First-principles data

DD-r2SCANH with spin-orbit coupling run on Mg₂₃ZnSb₄As₄N₈ [Amm2, orthorhombic] finished: calculated Eg = 1.71 eV
DFT-r2SCAN run on K₂Nb₅O₉ [P4/mmm, tetragonal] finished: magnetization M = 0.00 Bohr magnetons per atom
DFT-r2SCAN run on RuSi2O6 [P42/mnm] finished: highest magnetic moment on any atom = 1.08 Bohr magnetons, saturation magnetic polarisation Js = 0.00 T, energetic preference for ferromagnetism over the lowest-lying alternative ordering = -20 meV per magnetic atom
DFT-r2SCAN run on Sr₂B₅O₉(OH)·H₂O [P1, triclinic] finished: volume = 10.0 Å^3/atom; vs measured: volume = 9.97 Å³/atom (296 K, diffraction)
DFT-r2SCAN run on CaY8MgSi6O26 [P3] finished: mass per unit volume = 4.48 g/cc, energy above the convex hull of competing phases = 10 meV atom⁻¹, E_coh per atom = 6.84 eV atom⁻¹
DFT-PBEsol run on YPd6Sn [Fm-3m], (211) surface finished: surface energy = 1.68 J/m2
r2SCAN+U run on NiMnAl2O6 [R3] finished: mass per unit volume = 4.87 g/cc, energy above the convex hull of competing phases = 18 meV atom⁻¹
DFT-HSE06 run on AgTaWS₄ [Cmcm, orthorhombic] finished: calculated minimum direct band gap = 1.04 eV
DFT-r2SCAN run on ordered Sc₀.₁₂₅Ga₀.₈₇₅N [Cm, monoclinic] finished: bulk modulus B = 187 GPa
DFT-r2SCAN run on OsAsP [Pbca, orthorhombic] finished: volume = 16.5 Å^3/atom
DFT-r2SCAN run on Hf₆Ga₂Pb₃C₃ [R3̄m, rhombohedral] finished: volume = 19.0 Å^3/atom
DFT-r2SCAN run on ZnGa₁₁N₁₂ (101̄0) surface [P31m, trigonal] finished: work function Φ = 5.98 eV
DFT-HSE06 run on Gd2Hf2O7 [Fd-3m] finished: calculated minimum direct band gap = 5.04 eV, calculated band gap including spin-orbit coupling = 4.97 eV
DFT-r2SCAN run on Pb₂ScHf₆N₆ [P3̄m1, trigonal] finished: formation enthalpy = -1.56 eV atom⁻¹
r2SCAN+rVV10 run on BiRh₃Te₂ (100) surface [Cmcm, orthorhombic] (remark: perhaps lowered by a distortion) finished: surface energy = 0.80 J/m2
DFT-r2SCAN run on Nb7Pb2C6 [P-3m1] finished: volume = 14.4 Å^3/atom